First-principles data

Sn3Ge5 [P-43m] by r2SCAN -> density 5.476 g/cm³, mean distance to the nearest neighbour 2.559 Å, lattice constant a 6.019 Å, mean distance from Ge to its 4 nearest neighbours 2.588 Å, mean distance from Sn to its 4 nearest neighbours 2.640 Å
ordered Mg0.125Cd0.25Zn0.625O [No. 156] by r2SCAN -> density 5.698 g/cm³, mean distance to the nearest neighbour 1.986 Å, lattice constant a 3.302 Å, lattice constant c 21.72 Å, mean distance from the O site to its 4 nearest neighbours 2.031 Å
MoAl [No. 227] by r2SCAN -> density 6.856 g/cm³, mean distance to the nearest neighbour 2.684 Å, lattice constant a 6.199 Å, mean distance from the Mo site to its 8 nearest neighbours 2.684 Å
Ti5Mo [No. 65] by r2SCAN -> density 5.489 g/cm³, mean distance to the nearest neighbour 2.687 Å, lattice constant a 4.574 Å, lattice constant b 14.07 Å, lattice constant c 3.153 Å, mean distance from the Ti site to its 14 nearest neighbours 3.009 Å
CsVOBrCl3 [No. 1] by r2SCAN -> density 3.148 g/cm³, mean distance to the nearest neighbour 2.271 Å, lattice constant a 5.429 Å, lattice constant b 6.294 Å, lattice constant c 7.038 Å, mean distance from Cl to its nearest neighbour 2.275 Å
ordered In0.8Al0.2Sb [No. 160] by HSE06 -> density 5.368 g/cm³, mean distance to the nearest neighbour 2.781 Å, lattice constant a 4.577 Å, lattice constant c 56.02 Å, mean distance from the Sb site to its 4 nearest neighbours 2.803 Å
Rb2AlF6 [No. 164] by PBEsol -> density 3.705 g/cm³, mean distance to the nearest neighbour 2.060 Å, lattice constant a 5.815 Å, lattice constant c 4.773 Å, mean distance from the Rb site to its 12 nearest neighbours 2.985 Å
CaTaVO6 [No. 8] by PBEsol -> density 4.225 g/cm³, mean distance to the nearest neighbour 1.826 Å, lattice constant b 3.710 Å, lattice constant c 7.390 Å, mean distance from V to its 5 nearest neighbours 1.836 Å, mean distance from Ta to its 5 nearest neighbours 1.932 Å
ordered CsBa0.25Sr0.75Bi [No. 121] by HSE06 -> density 4.703 g/cm³, mean distance to the nearest neighbour 3.578 Å, lattice constant a 8.307 Å, lattice constant c 18.09 Å, mean distance from Sr to its 4 nearest neighbours 3.420 Å, mean distance from Ba to its 4 nearest neighbours 3.496 Å
BaSrCaMoO6 [No. 216] by HSE06 -> density 5.279 g/cm³, mean distance to the nearest neighbour 2.146 Å, lattice constant a 8.316 Å, mean distance from the Mo site to its 6 nearest neighbours 1.902 Å
CaCdV2O7 [C2] by r2SCAN -> density 3.816 g/cm³, mean distance to the nearest neighbour 1.815 Å, lattice constant a 7.147 Å, lattice constant b 9.160 Å, lattice constant c 4.986 Å, β of the conventional cell 102.3 °
Ag2LiSbTe4 [I-42m] by r2SCAN -> density 5.317 g/cm³, mean distance to the nearest neighbour 2.779 Å, lattice constant a 6.522 Å, lattice constant c 12.55 Å, mean distance from the Li site to its 4 nearest neighbours 2.848 Å
Cs2Al2As2S [No. 12] by r2SCAN -> density 4.019 g/cm³, mean distance to the nearest neighbour 2.674 Å, lattice constant a 13.28 Å, lattice constant b 4.084 Å, lattice constant c 8.858 Å, β of the conventional cell 120.4 °
LaLu3Co4Si4 [I4mm] by r2SCAN -> density 8.049 g/cm³, mean distance to the nearest neighbour 2.491 Å, lattice constant a 5.436 Å, lattice constant c 14.13 Å, mean distance from La to its 8 nearest neighbours 3.051 Å, mean distance from Lu to its 8 nearest neighbours 2.857 Å
Lu2Si2Se7 [C2/m] by r2SCAN -> density 5.257 g/cm³, mean distance to the nearest neighbour 2.354 Å, lattice constant a 9.043 Å, lattice constant b 11.17 Å, lattice constant c 6.141 Å, β of the conventional cell 102.4 °
In5Ga2As7 [No. 160] by r2SCAN -> density 5.465 g/cm³, mean distance to the nearest neighbour 2.566 Å, lattice constant a 4.232 Å, lattice constant c 72.74 Å, mean distance from the As site to its 4 nearest neighbours 2.595 Å
HfRuIrIn [F-43m] by r2SCAN -> density 14.65 g/cm³, mean distance to the nearest neighbour 2.785 Å, lattice constant a 6.431 Å, mean distance from the In site to its 8 nearest neighbours 2.785 Å
HgGaAlSeTe3 [P1] by HSE06 -> density 5.765 g/cm³, mean distance to the nearest neighbour 2.558 Å, lattice constant a 6.108 Å, lattice constant b 6.142 Å, lattice constant c 7.207 Å, mean distance from the Ga site to its 4 nearest neighbours 2.589 Å
TaCu3 [Pm-3m] by r2SCAN -> density 11.44 g/cm³, mean distance to the nearest neighbour 2.672 Å, lattice constant a 3.778 Å, mean distance from the Cu site to its 12 nearest neighbours 2.672 Å
Sr2AlGeP [No. 11] by r2SCAN -> density 3.763 g/cm³, mean distance to the nearest neighbour 2.708 Å, lattice constant a 6.818 Å, lattice constant b 4.426 Å, lattice constant c 8.973 Å, β of the conventional cell 94.61 °
Pd5InP [No. 123] by r2SCAN -> density 10.37 g/cm³, mean distance to the nearest neighbour 2.527 Å, lattice constant a 3.949 Å, lattice constant c 6.959 Å, mean distance from the Pd site to its first shell of neighbours 2.674 Å; vs experiment: a = 3.928, c = 6.917 Å (tetragonal)
LiZnPSe4 [No. 82] by r2SCAN -> density 3.992 g/cm³, mean distance to the nearest neighbour 2.298 Å, lattice constant a 6.075 Å, lattice constant c 9.449 Å, mean distance from the Se site to its first shell of neighbours 2.215 Å
As4SOSe4 [No. 8] by r²SCAN+D3(BJ) -> density 4.770 g/cm³, mean distance to the nearest neighbour 2.274 Å, lattice constant a 14.01 Å, lattice constant b 3.610 Å, lattice constant c 9.249 Å, β of the conventional cell 98.91 °
PbMgSnTe3 [Imm2] by PBEsol -> density 6.694 g/cm³, mean distance to the nearest neighbour 3.037 Å, lattice constant a 4.400 Å, lattice constant b 6.281 Å, lattice constant c 13.16 Å, mean distance from the Mg site to its 6 nearest neighbours 3.032 Å
Ca5Bi2O2 [No. 123] by HSE06 -> density 4.963 g/cm³, mean distance to the nearest neighbour 2.559 Å, lattice constant a 4.784 Å, lattice constant c 9.509 Å, mean distance from Ca to its 2 nearest neighbours 2.388 Å
ordered Al0.25Ga0.75P0.75Sb0.25 [No. 156] by r2SCAN -> density 4.193 g/cm³, mean distance to the nearest neighbour 2.399 Å, lattice constant a 3.966 Å, lattice constant c 13.11 Å, mean distance from the Al site to its 4 nearest neighbours 2.401 Å
BaSb2As2O11 [No. 166] by HSE06 -> density 4.741 g/cm³, mean distance to the nearest neighbour 1.812 Å, lattice constant a 5.408 Å, lattice constant c 29.32 Å, mean distance from the Sb site to its 6 nearest neighbours 1.945 Å
Ir [R-3m] by r2SCAN -> density 22.41 g/cm³, mean distance to the nearest neighbour 2.706 Å, lattice constant a 2.722 Å, lattice constant c 19.98 Å, mean distance from the Ir site to its 12 nearest neighbours 2.721 Å; vs experiment: Ir (cubic, Fm-3m): density = 22.5 g/cm³
Ga4AlP2Bi3 [No. 8] by r2SCAN -> density 6.188 g/cm³, mean distance to the nearest neighbour 2.519 Å, lattice constant a 13.93 Å, lattice constant b 4.227 Å, lattice constant c 10.40 Å, β of the conventional cell 119.3 °
LaRhGa [No. 38] by r2SCAN -> density 7.638 g/cm³, mean distance to the nearest neighbour 2.689 Å, lattice constant a 4.198 Å, lattice constant b 3.922 Å, lattice constant c 8.227 Å, mean distance from the Rh site to its 3 nearest neighbours 2.524 Å
KAs4O6I [No. 191] by r2SCAN -> density 4.145 g/cm³, mean distance to the nearest neighbour 2.077 Å, lattice constant a 5.295 Å, lattice constant c 9.265 Å, mean distance from the I site to its 24 nearest neighbours 3.822 Å; vs experiment: a = 5.27, c = 9.157 Å (diffraction)
Co4FeNi3 [Im-3m] by r2SCAN -> density 8.820 g/cm³, mean distance to the nearest neighbour 2.427 Å, lattice constant a 5.605 Å, mean distance from the Ni site to its 8 nearest neighbours 2.427 Å